PET-OMat-S (machine-learned potential) run on CaHfCo5Ni5 (Cmm2) finished: formation energy = -0.06 eV/atom
DFT-PBEsol run on Ge2SSe (R-3m) finished: volume = 20.2 Å³/atom
DFT-PBEsol run on In2PAs (P-4m2), +2% uniaxial strain along [001] finished: lattice constant a = 4.200 Å, lattice constant c = 6.097 Å, density = 5.180 g/cm³, mean distance to the nearest neighbour = 2.580 Å, shortest distance from P to its first shell of neighbours = 2.565 Å, longest distance from P to its first shell of neighbours = 2.565 Å
DFT-PBEsol run on CaTeO4 (P6222) finished: computed band gap = 2.42 eV
DFT-PBEsol run on TaSi3C2Ge2 (Cm) finished: formation energy = 0.07 eV/atom
GFN1-xTB (tight binding) run on Ge3Si (P3m1), +2.4% equibiaxial strain in (0001) finished: energy relative to the unstrained cell = 12.49 meV/atom, mean in-plane stress, positive in tension = 3.338 GPa
PET-OMat-S (machine-learned potential) run on Zn3Cd5SSe7 (R3m), -3.6% equibiaxial strain in (0001) finished: volume = 25.8 Å³/atom
PET-OMAD-S (machine-learned potential) run on InScYN3 (Cmcm) finished: bulk modulus = 167 GPa
DFT-r2SCAN run on hcp palladium (P63/mmc), -1% equibiaxial strain in (10-10) finished: volume = 15.0 Å³/atom [experiment: unstrained Pd (Fm-3m): volume = 14.71 Å³/atom (diffraction)]
DFT-PBE run on GST-225 (Cm) finished: lattice constant a = 13.64 Å, lattice constant b = 6.104 Å, lattice constant c = 9.627 Å, density = 5.931 g/cm³, mean distance to the nearest neighbour = 2.847 Å, β of the conventional cell = 134.2 ° [experiment: Ge2Sb2Te5 (trigonal, P-3m1): density = 6.35 g/cm³ (single crystal, X-ray density)]
SevenNet-l3i5 (machine-learned potential) run on ZnCaO2 (R3m) finished: shear modulus (Hill average) = 20.03 GPa, Young's modulus (Hill average) = 55.91 GPa, elastic constant C11 = 128.7 GPa, elastic constant C12 = 71.63 GPa, elastic constant C13 = 60.85 GPa, elastic constant C33 = 162.1 GPa
PET-OMat-S (machine-learned potential) run on MoW5NbTa (R3m) finished: formation energy = -0.06 eV/atom
DFT-PBE run on Bi2Cd2O7 (C2/m) finished: shear modulus (Hill average) = 17.40 GPa, Young's modulus (Hill average) = 47.55 GPa, Poisson's ratio (Hill average) = 0.366, longitudinal speed of sound in a polycrystal = 3.560 km/s, transverse speed of sound in a polycrystal = 1.634 km/s, elastic Debye temperature = 211.2 K
DFT-r2SCAN run on rhombohedral nickel trifluoride (R-3c) finished: magnetic moment = 0.25 μB/atom
DFT (LDA) run on ZrTi3O8 (C2/m), +2% biaxial strain in the (001) plane finished: energy relative to the unstrained cell = 8.383 meV/atom, mean in-plane stress, positive in tension = 6.452 GPa
DFT (LDA) run on CuAu-I AlGaAs2, +2% equibiaxial strain in (001) finished: lowest optical phonon at the zone centre (negative if imaginary) = 83.84 cm⁻¹
rev-vdW-DF2 run on nickel(II) tungstate (Cmmm), spin polarization neglected finished: volume = 10.3 Å³/atom [experiment: NiWO4 (P2/c): volume = 10.65 Å³/atom (diffraction)]
LAK run on TaNbP2 (Pc), Pc order with 38% unlike pairs (remark: doubtful: it includes the strain energy of another functional's geometry) finished: energy relative to the C2 order = 0.062 meV/atom
DFT-PBE run on Ni6FeMo4V2 (R-3m) finished: volume = 12.6 Å³/atom
rSCAN run on TiHfY2O7 (Cm), (010) plane strained biaxially by -3%, remaining dimensions unchanged finished: computed band gap = 4.64 eV
DFT-r2SCAN run on Na2Hf3Cl8 (R3m), +4.5% biaxial strain in the (11-20) plane finished: lattice constant a = 7.254 Å, lattice constant c = 21.65 Å, density = 4.522 g/cm³, mean distance to the nearest neighbour = 2.627 Å, shortest distance from Cl to its first shell of neighbours = 2.524 Å, longest distance from Cl to its first shell of neighbours = 2.966 Å
DFT-PBE run on Zn2EuNa (P4/mmm) (remark: not the ground state) finished: volume = 25.1 Å³/atom
DFT-PBEsol run on Sn3GeSi2N8 (Pm), +3% equibiaxial strain in (001) finished: computed smallest direct gap = 1.321 eV
DFT-r2SCAN run on Fe2CsSiAs (I4mm), +1.5% equibiaxial strain in (001) finished: magnetic moment = 0.55 μB/atom